DFT results

Within SevenNet-0 (machine-learned potential), Ca₈Te₃SeF₈ (C2/m) is found to have a K0 of 46 GPa.

Within PET-OMat-S (machine-learned potential), HfZrNbSe₆ (hafnium zirconium niobium selenide) (P3m1) (remark: doubtful: it relaxed to a cell whose proportions differ from the given one's by over 8%) is found to have a single-crystal elastic constant C44 of 46.26 GPa, a ν (Hill average) of 0.415, a polycrystalline longitudinal sound velocity of 3.958 km s⁻¹, a transverse wave speed cT in a polycrystalline solid of 1.508 km s⁻¹ and a Debye characteristic temperature from elastic data of 178.4 K.

Within DFT (LDA), GdAuOSe (P4/nmm) is found to have a largest local spin magnetic moment μ_spin of 6.987 μB.

intermetallic La₃Ni₂Sn₇ (Cmmm) (uniaxial ε_[010] = -2.4%, ε⊥ = 0) was studied in DFT-r2SCAN, where its mean NN distance equals 2.778 Å, its minimum first-shell distance around La equals 3.273 Å and its distance from lanthanum to the furthest atom in its first coordination sphere equals 3.624 Å.

intermetallic ThPb (I4₁/amd) was studied in PBEsol+SOC, where its V/N equals 29.3 Å3/atom. In the lab, ThPb (I41/amd) shows a volume of 29.15 Å³/atom (diffraction).

Within DFT-PBEsol, intermetallic La₂CoGa₈ (P4/mmm) is found to have a ΔHf of -0.47 eV/atom.

Within DFT-r2SCAN, Ga2AlB2As5 (R3m) is found to have a ΔHf of -0.15 eV/atom.

U₂NBiS₂ (P-4m2) was studied in rVV10, where its net magnetization equals 0.88 μB/atom.

CdAsI (P21/m) (+3% biaxial strain in the (001) plane) was studied in DFT (LDA), where its DOS near EF (about ±0.2 eV) equals 0.193 states/eV per atom, its strain energy equals 7.542 meV per atom and its avg. in-plane stress (+ = tension) equals 1.267 GPa.

RaCrS₂ (radium chromium sulfide) (P4/nmm) (biaxially strained by +3% in the (001) plane) was studied in DFT-r2SCAN, where its V/N equals 26.7 Å3/atom.

Within DFT-r2SCAN, Y2ScAlN4 (Pmm2) is found to have a conduction-band effective mass of 0.30 mₑ.

Within DFT-r2SCAN, CaWF6 (Fm-3m) is found to have a DOS near EF (about ±0.2 eV) of 1.882 states/eV per atom.